Calculated properties

According to DFT-HSE06, α-F4Hf has an optical permittivity ε_opt of 2.50, an index of refraction (n) of 1.58, a Δn of 0.001, a normal-incidence reflectance below the band gap of 0.051 and an electronic polarizability volume of 4.72 Å³ per formula unit. Experimentally, F4Hf (C2/c) has a size of the birefringence of 0.04 (at 589 nm).

According to DFT-r2SCAN, Bi2MgO6Ti [No. 1] (remark: signs depend on the cell's orientation) has an ionic Pockels tensor component r11^ion of -17.4 pm/V, an ionic Pockels tensor component r22^ion of -15.6 pm/V, an ionic Pockels tensor component r12^ion of 10.5 pm/V, an ionic Pockels tensor component r62^ion of -5.22 pm/V, an ionic Pockels tensor component r51^ion of 4.86 pm/V and an ionic Pockels tensor component r33^ion of 3.10 pm/V.

At the DFT-r2SCAN level, Ca2IrPdZn [No. 44] shows a ħω_max of 30 meV.

At the r²SCAN+rVV10 level, I4STl6 [No. 128] shows an rms displacement of Tl along c at 298 K of 0.169 Å, a square root of the mean-square displacement (MSD) of Tl along an axis normal to c at 298 K of 0.183 Å, an rms displacement of S along c at 298 K of 0.138 Å, a square root of the mean-square displacement (MSD) of S along an axis normal to c at 298 K of 0.144 Å, an rms displacement of I along c at 298 K of 0.192 Å and a square root of the mean-square displacement (MSD) of I along an axis normal to c at 298 K of 0.175 Å.

At the r²SCAN+rVV10 level, Ge3S2Se [No. 11] shows a shortest Ge–S distance of 2.44 Å and a shortest Ge–Se distance of 2.53 Å.

At the DFT-r2SCAN level, γ-Ba4O9Ta2 [No. 176] shows a cell volume per atom of 18 Å^3/atom. Measurements on it find a volume of 17.83 Å³/atom (diffraction).

At the HSE06 + SOC level, eta-Ta2N3 [Pnma] shows an intrinsic σ/τ along the a axis at 300 K of 110 ×10¹⁸ per Ω m s, an intrinsic σ/τ along the a axis at 600 K of 110 ×10¹⁸ per Ω m s, an intrinsic σ/τ along the a axis at 900 K of 110 ×10¹⁸ per Ω m s, an undoped conductivity σ along lattice vector b divided by scattering time τ at 300 K of 340 ×10¹⁸ per Ω m s, an undoped conductivity σ along lattice vector b divided by scattering time τ at 600 K of 340 ×10¹⁸ per Ω m s and an undoped conductivity σ along lattice vector b divided by scattering time τ at 900 K of 330 ×10¹⁸ per Ω m s.

At the DFT-r2SCAN level, cubic CoSe2 [No. 205] shows an average on-site force constant of Co of 139 N/m and an average on-site force constant of Se of 143 N/m.